Calculated properties

PBEsol run on hafnium palladium silicide (HfPdSi) in C2/m, No. 12 (remark: without LO-TO splitting) finished: highest Γ-point phonon frequency = 469 1/cm
HSE06 run on intermetallic RhNi3Zn4 in P4/mmm, No. 123 (remark: without LO-TO splitting) finished: highest Γ-point phonon frequency = 265 1/cm
PET-OMAD-S+D3(BJ) (machine-learned potential) run on CuGaTe2 in P-4m2 (remark: without LO-TO splitting) finished: highest Γ-point phonon frequency = 229 1/cm
PET-OMat-S (machine-learned potential) run on Ti4Pt4Sn3Si in Pmm2 (remark: without LO-TO splitting) finished: highest Γ-point phonon frequency = 316 1/cm
HSE12s run on intermetallic Ba3Bi2 in P-3m1, No. 164, at the lattice parameters of Sr3Bi2 (remark: without LO-TO splitting) finished: highest Γ-point phonon frequency = 122 1/cm
r²SCAN run on intermetallic Ni7Ag in Fm-3m, No. 225 (remark: without LO-TO splitting) finished: highest Γ-point phonon frequency = 315 1/cm
PBEsol run on CaCu2SiS4 in I-42m, -0.8% uniaxial strain along [100] (remark: without LO-TO splitting) finished: highest Γ-point phonon frequency = 512 1/cm
r²SCAN run on orthorhombic cadmium diphosphide, biaxial ε∥ = +2.4%, (001) plane (remark: without LO-TO splitting) finished: highest Γ-point phonon frequency = 455 1/cm; vs measured: unstrained CdP2 (P43212): highest zone-centre phonon = 465.7 cm⁻¹ (single crystal, infrared reflectance)